* CaSrI$_{4}$ (space group P2/m), ε$_{biax}$ = +2% in the (100) plane, all other strains zero: HISS+SOC computed E$_{gap}$ 4.8 eV
* chalcopyrite SnZnP$_{2}$ (space group I$\bar{4}$2d): rSCAN computed E$_{gap}$ 1.2 eV [experiment: band gap 1.67 eV (295 K, band-to-band photoluminescence)]
* Si$_{3}$C$_{2}$ (space group Cm): HSE06 computed E$_{gap}$ 0.0 eV
* CuCaF$_{6}$ (space group R$\bar{3}$): PBEsol computed E$_{gap}$ 0.0 eV
* Ge3C (space group R-3m): LAK computed E$_{gap}$ 0.0 eV
* NbZrHfN$_{2}$ (space group R3m): MS0 computed E$_{gap}$ 0.0 eV
* W$_{3}$Si$_{4}$ (space group I4/mmm): HSE06 computed E$_{gap}$ 0.0 eV
* AlIrZrMg (space group F$\bar{4}$3m), same cell size and shape as MgZrIrIn: HSE06 computed E$_{gap}$ 1.2 eV
* LaInSiSn (space group Pmmm), same cell size and shape as LaInGaSn: HISS+SOC computed E$_{gap}$ 0.0 eV
* BiNb$_{2}$Cs$_{3}$O$_{9}$ (space group P$\bar{3}$m1): HSE06 computed E$_{gap}$ 1.7 eV
* SnGe$_{2}$N$_{4}$ (space group Imma): PBEsol computed E$_{gap}$ 0.7 eV
* Ni$_{4}$Ca$_{2}$B$_{4}$ON (space group Cmmm): HSE06 computed E$_{gap}$ 0.0 eV
* YBr$_{2}$Cl (space group P1): HSE06+D3(BJ) computed E$_{gap}$ 5.0 eV
* V$_{2}$TiSiC$_{4}$ (space group Pmm2): AM05 computed E$_{gap}$ 0.0 eV
* HgPb$_{2}$MgTe$_{4}$ (space group Pm): HSE06 computed E$_{gap}$ 1.0 eV
* ZrHf$_{2}$S$_{3}$Se$_{3}$ (space group P3m1), at 0.5 gigapascals: SG4 computed E$_{gap}$ 0.2 eV
* Bi$_{2}$Se$_{2}$Te (space group Immm): OFR2 computed E$_{gap}$ 0.5 eV [experiment: Bi2Se2Te (alloy, R-3m): band gap 0.25 eV (ARPES at 10-80 K)]
* SiTeI (space group C2/m): evGW0@r2SCAN computed E$_{gap}$ 2.4 eV
* In$_{2}$Al$_{2}$N$_{2}$PAs (space group Pmm2), (100) biaxial strain, ε = +2%: HISS computed E$_{gap}$ 0.0 eV
* Sc4TiVNi6 (space group C2/m): PBEsol computed E$_{gap}$ 0.0 eV
* NaCl-type MgSe: HSEsol computed E$_{gap}$ 2.6 eV [experiment: MgSe (zincblende, F-43m): band gap 4.0 eV]
* Co2HfSi2 (space group I4/mmm), +1.5% biaxial strain in the (100) plane: optB88-vdW computed E$_{gap}$ 0.0 eV
* HgMgBe$_{2}$Se$_{4}$ (space group I$\bar{4}$): HSE06 computed E$_{gap}$ 2.6 eV
* Ca$_{2}$LiNSe (space group P4/mmm), same cell size and shape as LiCa$_{2}$NTe: LAK computed E$_{gap}$ 1.4 eV
* MgSrS$_{2}$O$_{8}$ (space group P$\bar{3}$m1), same cell size and shape as CaMgS$_{2}$O$_{8}$: HSE06 computed E$_{gap}$ 8.1 eV
* SbS2 (space group C2/m): HSE06+D3(BJ) computed E$_{gap}$ 1.8 eV
* Al$_{4}$PAs$_{3}$ (space group Amm2): HSEsol computed E$_{gap}$ 1.9 eV
* BaLa (space group P-6m2): LDA computed E$_{gap}$ 0.0 eV
* TiBaP$_{2}$O$_{8}$ (space group P$\bar{3}$m1): HSE06 computed E$_{gap}$ 4.2 eV [experiment: TiBaP2O8 (phase not stated): band gap 3.8 eV (298 K)]
* Zn$_{3}$CdTe$_{4}$ (space group P$\bar{4}$m2), (001) biaxial strain, ε = +1.6%: LDA computed E$_{gap}$ 1.0 eV
* Zn$_{3}$MgHg$_{2}$S$_{6}$ (space group Cm): PBEsol computed E$_{gap}$ 0.8 eV
* Ti$_{2}$TaC$_{2}$N (space group P3m1): PBEsol computed E$_{gap}$ 0.0 eV